First-principles data

Formula, Space group, System, Functional, Remark, Highest zone-center phonon [cm⁻¹], experiment
monoclinic Ba2Y2O5, No. 12, -3% uniaxial strain along [100], DFT (r2SCAN), without LO-TO splitting, 521, -
RbLiMgCl4, I4mm, -, PET-OMat-S (machine-learned potential), without LO-TO splitting, 439, -
rhombohedral MnPbO3, No. 148, -, hybrid DFT (HSE06), doubtful: it relaxed to a cell whose proportions differ from the given one's by over 8%; without LO-TO splitting, 710, -
rhombohedral Ca2BN2I, No. 166, -, DFT (r2SCAN), without LO-TO splitting, 1753, -
half-Heusler TiIrAs, -, -, optB88-vdW, without LO-TO splitting, 238, -
rhombohedral In5N4P, No. 160, -2.25% uniaxial strain along [0001], DFT (r2SCAN), without LO-TO splitting, 579, -
hexagonal AgF, No. 194, +2.4% biaxial strain in the (0001) plane, PET-OMat-S (machine-learned potential), without LO-TO splitting, 285, -
Ta2Mn, P21/m, -, DFT-PBEsol, without LO-TO splitting, 249, -
hexagonal LaScIn4, No. 191, -, SOGGA11, without LO-TO splitting, 250, -
monoclinic In5P3AsSb, No. 8, -, DFT-PBEsol, without LO-TO splitting, 320, -
Al2SiTe, I-42d, +0.75% shear strain between [001] and [100], hybrid DFT (HSE06), without LO-TO splitting, 475, -
GaBNP, P3m1, -, DFT (r2SCAN), without LO-TO splitting, 1046, -
orthorhombic GeO2, No. 46, -, DFT (r2SCAN), without LO-TO splitting, 1002, "GeO2 (rutile, P42/mnm): highest zone-centre phonon 870 cm⁻¹ (single crystal, B2g, Raman)"
cubic TiIrCdAl, No. 216, -, rVV10, without LO-TO splitting, 253, -
Ca2Rh2Hg, Immm, on the lattice of Ca2Rh2Zn, DFT (r2SCAN), without LO-TO splitting, 247, -
tetragonal SrZn3Si, No. 107, -, DFT-PBEsol, without LO-TO splitting, 296, -
S, C2/m, -, HSE06+D3(BJ), without LO-TO splitting, 773, "S (Fddd): highest zone-centre phonon 477 cm⁻¹ (the highest of the modes with A_g symmetry, below 20 K, by vibrational spectroscopy)"
monoclinic ordered Si0.5Ge0.5O2, No. 9, -, DFT-PBEsol, without LO-TO splitting, 1083, -
monoclinic Cd6S5Se, No. 12, -, DFT (r2SCAN), without LO-TO splitting, 268, -
cubic Ag3VTe4, No. 215, -, DFT-PBEsol, without LO-TO splitting, 256, -
trigonal Ni2AuSn2, No. 156, at 12 GPa, DFT (r2SCAN), without LO-TO splitting, 275, -
triclinic CsTaOBrCl3, No. 1, -, HSE06+D3(BJ), without LO-TO splitting, 646, -
LuAl, Pm-3m, -1.6% uniaxial strain along [001], SevenNet-l3i5 (machine-learned potential), without LO-TO splitting, 238, -
Al2PSbO8, Cmmm, -, DFT (r2SCAN), without LO-TO splitting, 898, -
orthorhombic TaVGa, No. 74, -, MACE-MPA-0 (machine-learned potential), without LO-TO splitting, 300, -
SnNb2O6, C2/c, -1.2% uniaxial strain along [100], DFT (r2SCAN), without LO-TO splitting, 894, -
rhombohedral CaMg3Ge8, No. 166, -, DFT (r2SCAN), without LO-TO splitting, 273, -
trigonal SnSi5, No. 156, -, GFN1-xTB (tight binding), without LO-TO splitting, 467, -
tetragonal ScTi4Cu, No. 123, -, DFT-PBEsol, without LO-TO splitting, 270, -
rhombohedral CIN, No. 160, at 4 GPa, DFT (LDA), without LO-TO splitting, 2200, "CIN (R3m) at ambient pressure: highest zone-centre phonon 2172 cm⁻¹ (78 K, Raman)"
orthorhombic PtPO2F6, No. 65, -, rVV10, without LO-TO splitting, 1436, -
tetragonal B2NP, No. 115, -, DFT (r2SCAN), without LO-TO splitting, 987, -